When CoRu2Mo [P4/mmm] is calculated with PBE, the calculated band gap is 0.0 eV.
We ran LDA on Ti2HfBaO7 [Imma] (under 12 GPa) and found that its calculated band gap is 2.6 eV.
We ran r2SCAN on RuLaBa2O6 [R-3] (under 1.5 GPa) and found that its calculated band gap is 1.3 eV.
We ran HSE06@PBE on AlBN2 [P-3m1] and found that its calculated band gap is 3.6 eV.
When Sn2In2O7 [Fd-3m] (under 6 GPa) is calculated with r2SCAN, the calculated band gap is 1.3 eV.
When ZnSrSeTe [R3m] is calculated with PBEsol, the calculated band gap is 1.0 eV.
We ran PBEsol on a sheet of CdCaCl4 (uniaxially strained in-plane by +3%, normal to a shortest lattice vector, remaining dimensions unchanged) and found that its calculated band gap is 3.9 eV.
We ran HSE06@PBE on SnGe2S3 [I4/mmm] (remark: doubtful: the step to a band edge, which was taken from another method's bands, may not hold here) and found that its calculated band gap is 0.0 eV.
We ran PBE on AlB2P3 [R32] and found that its calculated band gap is 0.0 eV.
We ran PBE on Ga3P2As [Cm] (Cm atomic arrangement) and found that its calculated band gap is 1.0 eV.
When MoW7 [C2/m] (biaxial ε_∥ = +1.5%, (001) plane) is calculated with PBE, the calculated band gap is 0.0 eV.
When 2H-WSe2 [P6_3/mmc] (biaxial ε_∥ = -3.6%, (0001) plane) is calculated with PBE0@PBE, the calculated band gap is 1.9 eV. In the lab, unstrained WSe2 (layer-type, P63/mmc) shows a band gap of 1.2 eV.
We ran r2SCAN on CuAgCl2 [P3m1] (biaxial ε_∥ = +1.2%, (0001) plane) and found that its calculated band gap is 0.6 eV.
We ran PBEsol on MoWB4 [P-3m1] (ordered P-3m1 structure with 14% unlike-atom pairs) and found that its calculated band gap is 0.0 eV.
When Ni2Co2SiGe3 [Pm] (uniaxially strained by -2% along [010]) is calculated with r2SCAN, the calculated band gap is 0.0 eV.
We ran PBEsol on Sn3SrBa2O9 [P4/mmm] (biaxial ε_∥ = -3%, (001) plane) and found that its calculated band gap is 1.5 eV.
We ran GW (G₀W₀@PBE) on wurtzite BAs [P6_3mc] and found that its calculated band gap is 1.7 eV. Experiment gives BAs (zincblende, F-43m) a band gap of 1.83 eV (single crystal, UV-Vis transmission).
When Zn5MgS6 [Cm] (under 6 GPa) is calculated with PBE0@PBE, the calculated band gap is 4.4 eV.
When AgNa [Fd-3m] is calculated with LDA, the calculated band gap is 0.0 eV.
When BN [P-6m2] is calculated with GW (G₀W₀@PBE), the calculated band gap is 6.0 eV. In experiments on it, the optical gap is 6.04 eV (deep-UV cryogenic micro-photoluminescence of the exciton).
We ran optB88-vdW on Hf5N5O2 [C2/m] and found that its calculated band gap is 0.0 eV.
When GaPO4 [Pnma] is calculated with PBE0@PBE, the calculated band gap is 6.5 eV. In the lab, GaPO4 (P3121) shows a band gap of 7.1 eV.
We ran PBEsol on Cr2S3 [R-3] (lattice parameters set to Cr2Se3 values) and found that its calculated band gap is 0.2 eV. In experiments on Cr2S3 (phase not stated), the band gap is 0.9 eV (n-type).
When AlInO3 [R3m] (biaxial ε_∥ = -1.5%, (10-10) plane) is calculated with HSE06@PBE, the calculated band gap is 3.7 eV.